Computed values

| Formula | Space group | System | Functional | Result | experimental value |
|---|---|---|---|---|---|
| natisite-type Na₂TiGeO₅ | - | - | r²SCAN | modulus of rigidity 48.4 GPa; Young's modulus 124 GPa | - |
| CaRh₂Zn₃ | P6/mmm | - | r²SCAN | magnetic moment per atom 0.0 μB/atom | - |
| Mn₃Co₄Sn | Im3̄m | - | r²SCAN | magnetic moment per atom 1.6 μB/atom | - |
| Pt5Ga3 | Pbam | - | PBE | calculated density 16.07 g/cc; energy relative to the most stable decomposition products 18 meV atom⁻¹; cohesive energy of the solid 4.99 eV/atom; total density of states (TDOS) at E_F 0.33 per eV per atom | - |
| Hf₂Ta₂O₉ | P1̄ | - | HSE06 | V/N 10 Å^3/atom | - |
| CoMnO₃ | Cmmm | - | r2SCAN+U | magnetic moment per atom 0.0 μB/atom | CoMnO3 (ilmenite, R-3): saturation moment per atom 0.144 μB (extrapolated to 0 K and infinite field) |
| KCuGaF₆ | P4̄2₁m | - | r2SCAN+rVV10 | magnetic moment per atom 0.0 μB/atom | - |
| SmRhBi | Pnma | - | r²SCAN | V/N 23 Å^3/atom | - |
| ClF₅ | Pnma | treated as non-magnetic | r²SCAN | calculated density 2.51 g/cc; cohesive energy of the solid 1.61 eV/atom | - |
| AgCuS | Cmcm | - | DD-r2SCANH with spin-orbit coupling | calculated band gap E_g 1.0 eV | AgCuS (room-temperature orthorhombic (beta), Cmc21): band gap 0.9 eV (optical diffuse reflectance) |
| βII-Li₂MnSiO₄ | - | - | HSE06 | HSE06 band gap 4.92 eV | - |
| CoFeAlO4 | Imma | - | PBE | magnetic moment per atom 0.0 μB/atom | CoFeAlO4 (spinel, Fd-3m): saturation moment per atom 0.133 μB (0 K) |
| MnB₂O₄ | Pc | - | r2SCAN+U | calculated density 3.79 g/cc | - |
| ScRh2Al3 | P4/mmm | - | r²SCAN | E_form -0.9 eV/atom | - |
| RuB | P6₃/mmc | - | r²SCAN | V/N 10 Å^3/atom | - |
| Na₂B₄O₇ | C2 | - | r²SCAN | calculated density 2.36 g/cc; energy relative to the most stable decomposition products 100 meV atom⁻¹; cohesive energy of the solid 6.00 eV/atom | Na2B4O7 (amorphous): density 2.4 g/cm³ (described as glassy solid) |
| LaGd₄N₅ | R3̄m | - | r²SCAN | calculated band gap E_g 0.0 eV | - |
| LaPaO₄ | I4₁/amd | - | r²SCAN | V/N 14 Å^3/atom | - |
| Mo₃Ni₃SiP₂ | P6̄2m | - | r²SCAN | E_form -0.6 eV/atom | - |
| Ni2ZrSb | P63/mmc | - | PBEsol+DMFT at 600 K with a fixed double counting, paramagnetic | DMFT bandgap E_g in the PM phase 0.0 eV; DFT+DMFT mass enhancement factor 1.2; γ per formula unit (DMFT) 8.5 mJ/(mol K²); largest instantaneous local magnetic moment along one axis from DMFT 0.97 Bohr magnetons; largest long-lived local moment along one axis in paramagnetic DMFT 0.1 Bohr magnetons | - |
| MgSiF₆ | Fm3̄m | - | r²SCAN | calculated density 2.82 g/cc; energy relative to the most stable decomposition products 9 meV atom⁻¹; cohesive energy of the solid 5.06 eV/atom | - |
| CsNa₂BP₂ | Cm | - | r2SCAN+rVV10 | magnetic moment per atom 0.0 μB/atom | - |
| CdTe | Fddd | - | PBE | calculated density 4.20 g/cc; energy relative to the most stable decomposition products 142 meV atom⁻¹; cohesive energy of the solid 1.90 eV/atom | CdTe (cubic, F-43m): density 5.87 g/cm³ (300 K); CdTe (β, F-43m): cohesive energy 2.08 eV per atom (298 K) |
| Na4PuO5 | I4/m | - | r²SCAN | magnetic moment per atom 0.2 μB/atom | - |